Simulation summary

| Compound | Space group | Case | Theory | Atomic volume [A^3/atom] | experimental value |
|---|---|---|---|---|---|
| 2H-CuInO2 | P63/mmc | at 4 GPa | DFT (PBEsol) | 13 | CuInO2 (R-3m) at ambient pressure: volume 13.60 Å³/atom (diffraction) |